Experimentally, N1 Nb1 (Fm-3m) has a volume of 10.57 Å³/atom (diffraction). With SevenNet-0 (machine-learned potential), we obtain for N1 Nb1 (I4_1md) a volume of 11.1 Å³/atom. With PW91, we obtain for In1 Si1 (I-4m2) a volume of 22.1 Å³/atom.